Computed values

We ran PBEsol on TaCu3 (space group Fm-3m, #225) (remark: without LO-TO splitting) and found that its highest-frequency Γ mode without LO–TO splitting is 223 cm⁻¹.

We ran HSE06 on BeZnPbTe3 (space group Cc, #9) (on the lattice of BeZnCdTe3) (remark: without LO-TO splitting) and found that its highest-frequency Γ mode without LO–TO splitting is 496 cm⁻¹.

When wurtzite CdO (space group P63mc) is calculated with vdW-DF3-opt2 (remark: without LO-TO splitting), the highest-frequency Γ mode without LO–TO splitting is 427 cm⁻¹. When CdO (rocksalt, Fm-3m) is measured, the highest zone-centre phonon is 262 cm⁻¹ (infrared measurements).

We ran PET-OMat-S (machine-learned potential) on wurtzite MgSe (-4.5% biaxial strain in the (10-10) plane, other dimensions held) (remark: without LO-TO splitting) and found that its highest-frequency Γ mode without LO–TO splitting is 315 cm⁻¹.

When Ti6NiAs2 (space group P-62m) is calculated with PBEsol (remark: without LO-TO splitting), the highest-frequency Γ mode without LO–TO splitting is 307 cm⁻¹.

We ran PBEsol on NaLiMgSe2 (space group P3m1, #156) (remark: without LO-TO splitting) and found that its highest-frequency Γ mode without LO–TO splitting is 366 cm⁻¹.

When Sr2CuZn (space group R3m, #160) (on the lattice of Sr2PtZn) is calculated with PBEsol (remark: without LO-TO splitting), the highest-frequency Γ mode without LO–TO splitting is 163 cm⁻¹.

We ran PBEsol on alpha-SnS (space group Pnma) (+3% biaxial strain in the (001) plane) (remark: without LO-TO splitting) and found that its highest-frequency Γ mode without LO–TO splitting is 275 cm⁻¹.

We ran r2SCAN on MnFe7 (space group Fm-3m) (remark: without LO-TO splitting) and found that its highest-frequency Γ mode without LO–TO splitting is 328 cm⁻¹.

We ran PET-OMat-S (machine-learned potential) on ordered In0.25Ga0.25Al0.5N (space group I-42m, #121) (+2.4% biaxial strain in the (001) plane, other dimensions held) (remark: without LO-TO splitting) and found that its highest-frequency Γ mode without LO–TO splitting is 604 cm⁻¹.

When ZnO (space group P42/mmc, #131) is calculated with LDA+U (remark: without LO-TO splitting), the highest-frequency Γ mode without LO–TO splitting is 645 cm⁻¹. Experiment gives ZnO (P63mc) a highest zone-centre phonon of 551.7 cm⁻¹ (single crystal, 10 K, inelastic neutron scattering).

When TiMo3S5Te3 (space group P3m1) is calculated with rVV10 (remark: without LO-TO splitting), the highest-frequency Γ mode without LO–TO splitting is 410 cm⁻¹.

We ran PET-OMat-S+D3(BJ) (machine-learned potential) on Cu2MgSiSe2Te2 (space group Fmm2, #42) (remark: without LO-TO splitting) and found that its highest-frequency Γ mode without LO–TO splitting is 381 cm⁻¹.

When VRh (space group P2/m) is calculated with PET-OMat-S (machine-learned potential) (remark: without LO-TO splitting), the highest-frequency Γ mode without LO–TO splitting is 281 cm⁻¹.

When Co2NiZnN (space group P4/mmm, #123) is calculated with r2SCAN (remark: without LO-TO splitting), the highest-frequency Γ mode without LO–TO splitting is 651 cm⁻¹.

When Ga4AlP2As3 (space group R3m) (+1.5% biaxial strain in the (0001) plane) is calculated with SevenNet-l3i5 (machine-learned potential) (remark: without LO-TO splitting), the highest-frequency Γ mode without LO–TO splitting is 366 cm⁻¹.

When In5Zn (space group C2/m, #12) is calculated with PBEsol (remark: without LO-TO splitting), the highest-frequency Γ mode without LO–TO splitting is 127 cm⁻¹.

We ran PBEsol on SrB2Se4 (space group Cccm, #66) (remark: without LO-TO splitting) and found that its highest-frequency Γ mode without LO–TO splitting is 714 cm⁻¹.

We ran HSE06 on HfZr2Ni (space group P4/mmm, #123) (remark: without LO-TO splitting) and found that its highest-frequency Γ mode without LO–TO splitting is 184 cm⁻¹.

When ZrSHCl (space group R3m, #160) (-2.4% uniaxial strain along [1-100]) is calculated with HSE06+D3(BJ) (remark: without LO-TO splitting), the highest-frequency Γ mode without LO–TO splitting is 1512 cm⁻¹.

We ran non-SCC DFTB (tight binding) on w-BN (space group P63mc, #186) (+1.12% shear strain between [1-100] and [11-20]) (remark: without LO-TO splitting) and found that its highest-frequency Γ mode without LO–TO splitting is 963 cm⁻¹. When unstrained BN (hexagonal, AA' stacking, P63/mmc) is measured, the highest zone-centre phonon is 1366 cm⁻¹ (Raman spectroscopy).

We ran optB88-vdW on Bi2SbS (space group R-3m, #166) (remark: without LO-TO splitting) and found that its highest-frequency Γ mode without LO–TO splitting is 162 cm⁻¹.

When full-Heusler VRu2Si (at 5 GPa) is calculated with SevenNet-0 (machine-learned potential) (remark: not the ground state; without LO-TO splitting), the highest-frequency Γ mode without LO–TO splitting is 253 cm⁻¹.

When YIn3O6 (space group R3) is calculated with r2SCAN (remark: without LO-TO splitting), the highest-frequency Γ mode without LO–TO splitting is 603 cm⁻¹.

We ran PBEsol on HfPdGe2 (space group P4/mmm) (remark: without LO-TO splitting) and found that its highest-frequency Γ mode without LO–TO splitting is 210 cm⁻¹.

When InGa5P3Sb3 (space group P3m1, #156) (at 3 GPa) is calculated with PBEsol (remark: without LO-TO splitting), the highest-frequency Γ mode without LO–TO splitting is 367 cm⁻¹.

We ran r2SCAN on Al4NP2As (space group Cm, #8) (remark: without LO-TO splitting) and found that its highest-frequency Γ mode without LO–TO splitting is 638 cm⁻¹.

We ran PET-OMat-S (machine-learned potential) on CaLaIn4 (space group Imm2) (remark: without LO-TO splitting) and found that its highest-frequency Γ mode without LO–TO splitting is 152 cm⁻¹.

When YAgS2 (space group P3m1, #156) is calculated with PET-OMAD-S (machine-learned potential) (remark: without LO-TO splitting), the highest-frequency Γ mode without LO–TO splitting is 317 cm⁻¹.

We ran r2SCAN on HgIn4P4Se (space group R3m) (remark: without LO-TO splitting) and found that its highest-frequency Γ mode without LO–TO splitting is 328 cm⁻¹.

When NbRu2Pt (space group P4/mmm) (+3.38% shear strain between [100] and [001]) is calculated with HSE06 (remark: without LO-TO splitting), the highest-frequency Γ mode without LO–TO splitting is 238 cm⁻¹.

When ZnPtH6 (space group R-3) is calculated with SevenNet-l3i5 (machine-learned potential) (remark: without LO-TO splitting), the highest-frequency Γ mode without LO–TO splitting is 1802 cm⁻¹.